First-principles data

Ga5N3P2 (space group R3m) by DFT-PBEsol => energy of formation -0.3 eV/atom
SnSi2 (space group P2/m) by PET-MAD-S 1.6 (machine-learned potential) => mean lattice thermal conductivity at 300 K 22.55 W/(m K), mean lattice thermal conductivity at 300 K with a single isotope of each element 24.41 W/(m K)
Heusler FeCo2Ge (space group Fm-3m), +1.6% uniaxial strain along [111], other dimensions held by hybrid DFT (HSE06) => net moment 1.5 μB/atom; vs experimental value: unstrained FeCo2Ge (full-Heusler, Fm-3m): saturation moment per atom 1.385 μB
InPCl6 (space group P312) by r2SCAN+D3(BJ) => hole mass (harmonic mean over directions) 1.848 m_e
LaAgOS (space group Cmme) by hybrid DFT (HSE06) => energy of formation -2.1 eV/atom
Tl3Cd2Cl7 (space group I4/mmm) by r2SCAN+rVV10 (remark: doubtful) => hole mass (harmonic mean over directions) 1.711 m_e
Ag3VS2Te2 (space group Cmm2) by DFT (r2SCAN) => density 4.902 g/cm³, mean distance to the nearest neighbour 2.428 Å, lattice constant a 8.321 Å, lattice constant b 9.172 Å, lattice constant c 6.159 Å, mean distance from the Ag site to its 6 nearest neighbours 2.774 Å
Al4BAs3P2 (space group R3m) by PET-OMat-S (machine-learned potential) => lowest optical phonon at the zone centre (negative if imaginary) 59.79 cm⁻¹
AgPbAlTe3 (space group Cm) by DFT (r2SCAN) => calculated smallest direct gap 1.265 eV
AlGa2NAs2 (space group Imm2) by DFT (LDA) => lowest optical phonon at the zone centre (negative if imaginary) 65.80 cm⁻¹
FeTaF6 (space group Fm-3m) by r2SCAN+rVV10 => density of states within about 0.2 eV of the Fermi level 0.604 states/eV per atom, spin polarisation near the Fermi level -100 %, largest spin moment on one atom 3.471 μB
Mg4Au3Ga (space group P4/mmm) by DFT (r2SCAN) => volume 18 Å³/atom
Pb2Mg2STe2Se (space group Amm2) by hybrid DFT (HSE06) => calculated smallest direct gap 1.186 eV, hole mass (harmonic mean over directions) 0.175 m_e
BaYF5 (space group P4/mmm) by DFT (r2SCAN) (remark: without LO-TO splitting) => top optical phonon 437 cm-1
hexagonal Y2O3 (space group P-3m1) by DFT (LDA) => energy of formation -3.9 eV/atom; vs experimental value: Y2O3 (Ia-3): formation enthalpy -1908.5 kJ/mol, or -3.9561 eV/atom
WTa2Al (space group P42/mmc) by PET-OMAD-S (machine-learned potential) => volume 16 Å³/atom
RhIr (space group P-3m1) by rSCAN => density of states within about 0.2 eV of the Fermi level 1.403 states/eV per atom, mean Fermi velocity 4.397 10⁵ m/s
sphalerite-type CdSe, -1% biaxial strain in the (110) plane by PET-OMat-S (machine-learned potential) (remark: without LO-TO splitting) => top optical phonon 159 cm-1; vs experimental value: unstrained CdSe (zincblende, F-43m): zone-centre TO phonon 169 cm⁻¹ (300 K)
Nb4CuAgAl6 (space group C2/m) by DFT-PBEsol => density of states within about 0.4 eV of the Fermi level 0.460 states/eV per atom, shear modulus (Hill average) 76.89 GPa, Young's modulus (Hill average) 196.2 GPa, Poisson's ratio (Hill average) 0.276, longitudinal speed of sound in a polycrystal 6.334 km/s, transverse speed of sound in a polycrystal 3.525 km/s
Mg2Be4S3Se3 (space group P3m1) by HISS+SOC => mean electron mass 0.68 m_e
Ge2BiSbSe5 (space group Cm), -0.5% uniaxial strain along [100] by DFT-PBEsol => calculated band gap 0.0 eV
Fe2RuAl3 (space group P4/mmm) by hybrid DFT (HSE06) (remark: doubtful: it relaxed to a cell whose proportions differ from the given one's by over 8%) => net moment 0.9 μB/atom
LiBa4CuC2O10 (space group I-42m), +1.5% uniaxial strain along [100], other dimensions held by hybrid DFT (HSE06) => calculated smallest direct gap 3.428 eV, energy relative to the unstrained cell 1.376 meV/atom, uniaxial stress, positive in tension 2.040 GPa
LuFeO3 (space group R-3c) by PET-OMat-S (machine-learned potential) (remark: doubtful: the cell is unstable against strain in DFT) => elastic constant C11 -144.1 GPa, elastic constant C12 605.0 GPa, elastic constant C13 72.39 GPa, elastic constant C33 221.0 GPa, elastic constant C44 53.65 GPa
La4Cr4SeS (space group C2/m) by DFT (r2SCAN) (remark: not the ground state; doubtful) => lowest optical phonon at the zone centre (negative if imaginary) -38.83 cm⁻¹
CaCu2SiSe4 (space group I-42m) by HSEsol => elastic Debye temperature 200.2 K
Y3MoO6 (space group R-3) by DFT (r2SCAN) => largest spin moment on one atom 1.987 μB
SrCdAl4 (space group Cmmm) by DFT (r2SCAN) => density of states within about 0.4 eV of the Fermi level 0.446 states/eV per atom, highest zone-centre vibration of the computed cell 309.9 cm⁻¹
Al4NAs2Bi (space group I-4) by r2SCAN+SOC => volume 21 Å³/atom
Ru2Pt (space group P-62m) by hybrid DFT (HSE06) => density of states within about 0.2 eV of the Fermi level 0.940 states/eV per atom
B2 TiRu (space group Pm-3m) by optB86b-vdW (remark: without LO-TO splitting) => top optical phonon 227 cm-1
RbKNa2Se2 (space group P4mm) by DFT (r2SCAN) => lowest optical phonon at the zone centre (negative if imaginary) 68.65 cm⁻¹, mean electronic relative permittivity 3.544, long-wavelength refractive index (mean over directions) 1.883, birefringence (extraordinary less ordinary index) -0.003